First-principles data

formula  space group  system  theory  remark  result  expt.
MgSO4  I4_1/amd  -  r2SCAN  -  B_0 104 GPa  MgSO4 (Cmcm): bulk modulus 64.11 GPa (neutron powder diffraction to 6.4 GPa at room temperature)
CsRbOsO2F4  Cm  +3% biaxial strain in the (001) plane  PBEsol  without LO-TO splitting  maximum zone-center phonon frequency (no LO-TO splitting) 928 1/cm  -
B2Al3P2As3  R3m  -  PBEsol  -  ΔE_f -0.1 eV atom⁻¹  -
KLuO2  R3m  -  r2SCAN  -  lowest optical-branch frequency at the BZ center (negative for an imaginary mode) 93.74 1/cm; mean phonon thermal conductivity κ_ph at a temperature of 300 K 12.16 W m-1 K-1; basal-plane (⊥ c) lattice thermal conductivity at T = 300 K 15.82 W m-1 K-1; phonon thermal conductivity along the c-axis at 300 K 4.830 W m-1 K-1; isotopically pure lattice thermal conductivity κ_pure at 300 K, averaged over x, y and z 12.24 W m-1 K-1  -